We ran rVV10 on Zr3S3Se2Te [#8] (+1.5% (001) biaxial strain) and found that its V/N is 26.4 Å^3/atom.

When Pb3CdSe3Te [#160] is calculated with PET-MAD-S 1.6 (machine-learned potential), the V/N is 32.8 Å^3/atom.

When AgCd2GaS4 [I-42m] is calculated with PET-OMat-S (machine-learned potential), the formation energy is -0.58 eV/atom.

When HfZrO4 [I-4m2] (at 5 GPa) is calculated with DD-r2SCANH, the computed Eg is 6.73 eV.

We ran LDA on Cr3Si [Pm-3n] and found that its electronic density of states near the Fermi level (within about 0.4 eV) is 0.672 states/eV per atom.

We ran r²SCAN on LiB [#194] (keeping the IrB lattice) and found that its mean nearest-neighbor separation is 2.118 angstrom and its average Li-site bond length (6 nearest neighbors) is 2.240 angstrom.

When Mg2Ti4CN [P-3m1] is calculated with r²SCAN, the electronic density of states near the Fermi level (within about 0.2 eV) is 0.610 states/eV per atom.

Experimentally, CuAuZn2 (Fm-3m) has a volume of 14.26 Å³/atom (diffraction). We ran r2SCAN+D3(BJ) on CuAuZn2 [#123] and found that its V/N is 13.8 Å^3/atom.

When PbSnAu2Ag2O4 [#5] is calculated with r²SCAN, the lowest Γ-point phonon frequency excluding acoustic modes (imaginary reported as negative) is 25.56 cm^-1.

We ran HSE06 on Pd3Mg2As [#166] (remark: without LO-TO splitting) and found that its highest-frequency Γ mode without LO–TO splitting is 302 cm^-1.

Measurements on NbTi2 (phase not stated) find a band gap of 0 eV (a metal, no gap). We ran PBEsol on NbTi2 [#63] and found that its computed Eg is 0.00 eV.

We ran SCAN on Co3V [#221] and found that its formation energy is -0.07 eV/atom.

When AlNi7 [#139] is calculated with r²SCAN (remark: without LO-TO splitting), the highest-frequency Γ mode without LO–TO splitting is 342 cm^-1.

We ran r²SCAN on InTi4GeN2 [#187] and found that its V/N is 13.5 Å^3/atom.

We ran r²SCAN on Ag3IrSc4 [#123] and found that its V/N is 19.1 Å^3/atom.

When CdHe2HfF6 [#225] (keeping the CdHe2TiF6 lattice) is calculated with PBEsol, the computed Eg (direct) is 7.312 eV.

We ran HSE06+D3 on HBr phase III and found that its lowest Γ-point phonon frequency excluding acoustic modes (imaginary reported as negative) is 36.78 cm^-1.

We ran optPBE-vdW on SrAl2Ga2S7 [P-1] (remark: doubtful) and found that its direction-averaged hole mass mh (harmonic mean) is 1.114 mₑ.

We ran r2SCAN+D3(BJ)-ATM on In2Si [#140] and found that its formation energy is 0.27 eV/atom.

We ran PBEsol0 on Al2Ga2InSb5 [#119] and found that its elastic stiffness c33 is 88.58 GPa, its elastic stiffness c44 is 41.07 GPa, its Hill-averaged Poisson ratio is 0.262, its empirically estimated Vickers hardness is 4.919 GPa, its polycrystalline longitudinal sound velocity is 4.412 km s⁻¹ and its transverse wave speed cT in a polycrystalline solid is 2.506 km s⁻¹.

When AuNb4 [#12] is calculated with MACE-MPA-0 (machine-learned potential) (remark: without LO-TO splitting), the highest-frequency Γ mode without LO–TO splitting is 202 cm^-1.

In the lab, ZnIn2Se4 (I-4) shows a volume of 26.60 Å³/atom (diffraction). We ran r2SCAN+D3(BJ)-ATM on ZnIn2Se4 [Fd-3m] and found that its V/N is 24.6 Å^3/atom.

When Co5Nb [#65] is calculated with r²SCAN, the computed Eg is 0.00 eV.

When BiAgRb2 [#63] is calculated with PBEsol, the CBM effective mass is 0.17 mₑ.

When TaRuCo [P63/mmc] is calculated with LDA, the lowest Γ-point phonon frequency excluding acoustic modes (imaginary reported as negative) is 93.09 cm^-1.

When AlPt [#10] is calculated with r²SCAN, the V/N is 14.4 Å^3/atom.

When GaCd2CuSe4 [#121] (keeping the CuHg2GaSe4 lattice) is calculated with HISS+SOC, the computed Eg (direct) is 1.765 eV.

We ran r²SCAN on KRbBr2F2 [#63] and found that its longest F bond length in the first coordination shell is 2.816 angstrom.

We ran HSE06 on Nb2CN [#156] and found that its formation energy is -0.38 eV/atom.

We ran HSE06 on ordered AlAs0.5Sb0.5 [#122] and found that its computed Eg is 1.84 eV.

When Zr3SiS [#63] is calculated with MACE-MPA-0 (machine-learned potential), the GH is 69.42 GPa, the modulus of elasticity (Hill average) is 178.1 GPa, the Hill-averaged Poisson ratio is 0.283, the polycrystalline longitudinal sound velocity is 6.304 km s⁻¹, the transverse wave speed cT in a polycrystalline solid is 3.470 km s⁻¹ and the Debye temperature from elastic constants is 429.8 K.

We ran RPA@r2SCAN on B4CO4 [I-4] and found that its formation energy is -1.90 eV/atom.